Computed values

| compound | space group | case | method | result | measured |
|---|---|---|---|---|---|
| monoclinic KMnO2 | C2/m | bands: r2scan, kelvin: 600 | r2SCAN+DMFT on the frontier bands at 600 K, paramagnetic | Eg from paramagnetic frontier-band DMFT 5.6 eV; long-lived local moment along one axis from paramagnetic DMFT on the frontier bands 4 μ_B; z component of the instantaneous local moment in frontier-band DMFT 3.99 μ_B | - |
| α-AlCl4Cu | - | - | DFT (PBE) | net magnetic moment μ 0.0 Bohr magnetons per atom | - |
| tetragonal BeEuO4Si | I-4 | - | HISS | computed HISS band gap 3.95 eV; computed excess of the smallest direct bandgap over the fundamental bandgap at the HISS level 0.06 eV | - |
| PrMgPt | P-62m | - | r2SCAN meta-GGA | ρ 8.69 g/cm³; energy relative to competing phases -46 meV/atom; total DOS at the Fermi energy 0.78 per eV per atom | - |
| G-phase Mn6Ni16Si7 | - | - | r2SCAN meta-GGA | ρ 7.22 g/cm³; energy relative to competing phases -41 meV/atom; energy of cohesion 4.88 eV atom⁻¹; total DOS at the Fermi energy 0.56 per eV per atom | - |
| monoclinic S3Se2TeW3 | P21 | - | r2SCAN+rVV10 | ρ 8.41 g/cm³; energy relative to competing phases 15 meV/atom; energy of cohesion 5.37 eV atom⁻¹ | - |
| AgCuS | Pnma | - | HSE06 hybrid DFT | computed direct gap Eg^dir 1.22 eV | AgCuS (room-temperature orthorhombic (beta), Cmc21): band gap 1.25 eV (powder, 300 K, diffuse reflectance) |
| rhombohedral BCs3P2 | R-3m | - | r2SCAN+rVV10 | net magnetic moment μ 0.0 Bohr magnetons per atom | - |
| orthorhombic As2PtRb2 | Cmcm | - | DFT (PBE) | ρ 5.34 g/cm³; energy relative to competing phases -133 meV/atom; energy of cohesion 3.10 eV atom⁻¹ | - |
| hexagonal AgAsSr | P63/mmc | - | HSE06 hybrid DFT | computed direct gap Eg^dir 0.43 eV | - |
| tetragonal Be2CuPd | P4/mmm | - | r2SCAN meta-GGA | cell volume per atom 10 Å³ per atom | - |
| hexagonal Al2BeO4 | P63mc | compare: structure | BEEF-vdW | formation energy calculated with the BEEF-vdW functional -2.930 eV atom⁻¹; BEEF-vdW ensemble standard deviation of the formation energy 0.362 eV atom⁻¹; ensemble spread of the energy difference from the lower-energy structure in the trial report 14 meV/atom; ensemble probability of being more stable than the lower-energy structure reported in its trial 2 % | Al2BeO4 (chrysoberyl, Pnma): formation enthalpy -2300.8 kJ/mol (298.15 K) |
| orthorhombic Cl3RbSr | Pnma | - | G0W0 with spin-orbit coupling | computed energy gap 8.6 eV | - |
| Ba2TiNbS6 | P-6m2 | - | r2SCAN+rVV10 | ρ 4.38 g/cm³; energy relative to competing phases -11 meV/atom; energy of cohesion 5.35 eV atom⁻¹; total DOS at the Fermi energy 0.08 per eV per atom | - |
| monoclinic CuFe2NaSe4 | Cm | - | r2SCAN meta-GGA | cell volume per atom 25 Å³ per atom | - |
| orthorhombic Cs3Pb4Tl | Cmcm | - | r2SCAN meta-GGA | E_form -0.3 eV atom⁻¹ | - |
| tetragonal Ba2FeMnO6 | P4/mmm | - | r2SCAN meta-GGA | net magnetic moment μ 0.7 Bohr magnetons per atom | - |
| rhombohedral CaNiO6Tc2 | R3 | - | r2SCAN+U | computed energy gap 1.4 eV | - |
| tetragonal Ba2Fe2O5 | I-42m | - | r2SCAN+rVV10 | maximum altermagnetic spin splitting 0.38 eV; average altermagnetic (AM) splitting of opposite-spin bands 0.107 eV; altermagnetic (AM) stabilisation energy ΔE = min(E_non-AM) − min(EAM) 75.5 meV per magnetic atom | - |
| monoclinic Au3P6Rb | P2/m | - | r2SCAN meta-GGA | E_form -0.3 eV atom⁻¹ | - |
| orthorhombic ordered Cd0.5Zn0.5Te | Pna21 | - | r2SCAN meta-GGA | computed direct gap Eg^dir 1.46 eV | - |
| trigonal F6GeKLi | P312 | - | HSE06 hybrid DFT | computed direct gap Eg^dir 8.92 eV | - |
| monoclinic AgAuIn2Te4 | P21 | - | r2SCAN+rVV10 | E_form -0.3 eV atom⁻¹ | - |
| MoSeS | P-3m1 | - | r2SCAN+D4 | cell volume per atom 20 Å³ per atom | - |
| Lu6NiPdSn | Immm | - | r2SCAN meta-GGA | E_form -0.5 eV atom⁻¹ | - |
| Cs3Au3P2 | R-3m | - | HSE06 with spin-orbit coupling | HSE06 direct–fundamental gap difference including SOC 0.18 eV; SOC-induced band gap narrowing (HSE06) 0.15 eV | - |
| perovskite LaO3Ti | Pnma | spin polarisation off | DFT (PBE) | computed energy gap 0.0 eV | LaO3Ti (orthorhombic perovskite, Pnma): band gap 0.2 eV (Mott gap) |
| hexagonal CaNi5 | P6/mmm | - | DFT (PBE) | E_form -0.1 eV atom⁻¹ | - |
| Tl2ThCl6 | C2/c | - | HSE06 hybrid DFT | computed energy gap 4.8 eV | - |
| tetragonal O10Rb2U3 | I4/mmm | - | r2SCAN+U | net magnetic moment μ 0.0 Bohr magnetons per atom | - |
| tetragonal Ba2CoO6Sb | P4mm | - | r2SCAN meta-GGA | E_form -2.2 eV atom⁻¹ | - |
| BaCr2Se2 | I4/mmm | - | r2SCAN meta-GGA | ρ 5.70 g/cm³; energy relative to competing phases 181 meV/atom; energy of cohesion 3.88 eV atom⁻¹ | - |